## monoclinic FeLiO$_6$Si$_2$ (C2)
r²SCAN+U results
calculated band gap: 3.35 eV

## cubic Mn$_2$Si (Fm$\bar{3}$m)
HSE06 results
calculated band gap: 0.44 eV

## NaInO2 (R-3m)
HSE06 results
calculated band gap: 3.59 eV
measured: band gap 3.9 eV (rhombohedral delafossite, powder, diffuse reflectance spectroscopy)

## cristobalite-type BPO4 (I-4)
HSE06 results
calculated band gap: 9.59 eV

## monoclinic O$_2$Sr (C2/c)
HSE06 results
calculated band gap: 5.18 eV

## monoclinic AcS$_2$ (C2/m)
r2SCAN results
calculated band gap: 0.94 eV

## NaNiO2 (C2/c)
r²SCAN+U results
calculated band gap: 0.45 eV

## ZnNiFeGaO5 (P3m1)
HSE06 results
calculated band gap: 2.40 eV